{"formula": "SnSi6C2Ge5", "sg": "R3m, No. 160", "xc": "PET-OMAD-S (machine-learned potential)", "mean atomic volume [A^3/atom]": 18.7}
{"formula": "EuHgPb", "sg": "P63mc", "xc": "r²SCAN", "mean atomic volume [A^3/atom]": 29.1}
{"formula": "BiF3 (bismuth trifluoride)", "sg": "Cmcm, No. 63", "xc": "rev-vdW-DF2", "remark": "doubtful: two programs disagree under rev-vdW-DF2", "mean atomic volume [A^3/atom]": 13.7, "expt.": "BiF3 (Fm-3m): volume 12.10 Å³/atom (295 K, diffraction)"}
{"formula": "PbBiPO6", "sg": "P312, No. 149", "xc": "HSE", "mean atomic volume [A^3/atom]": 13.6}
{"formula": "Cd4Se3Te", "sg": "Cm, No. 8", "case": "(100) biaxial strain, ε = +1.2%", "xc": "r²SCAN", "mean atomic volume [A^3/atom]": 30.9}
{"formula": "W3Se4STe", "sg": "Cm, No. 8", "case": "at 2 gigapascals", "xc": "PET-MAD-S 1.6+D3(BJ) (machine-learned potential)", "mean atomic volume [A^3/atom]": 20.0}
{"formula": "HgSnBi2", "sg": "Fm-3m, No. 225", "xc": "r²SCAN", "mean atomic volume [A^3/atom]": 28.8}
{"formula": "Mo2RhAl", "sg": "P4/mmm, No. 123", "xc": "GGA-PBEsol", "mean atomic volume [A^3/atom]": 14.6}
{"formula": "Cu2MnSiS3Se", "sg": "Cm, No. 8", "case": "at 5 gigapascals", "xc": "GGA-PBEsol", "mean atomic volume [A^3/atom]": 17.6}
{"formula": "TaW4MoAs6", "sg": "P3m1", "case": "+0.8% uniaxial strain along [0001]", "xc": "GGA-PBEsol", "mean atomic volume [A^3/atom]": 17.1}
{"formula": "MgAlGaHfO6", "sg": "R3, No. 146", "xc": "r²SCAN", "mean atomic volume [A^3/atom]": 10.1}
{"formula": "Ag5Cu2Au", "sg": "Amm2", "xc": "r²SCAN", "mean atomic volume [A^3/atom]": 16.0}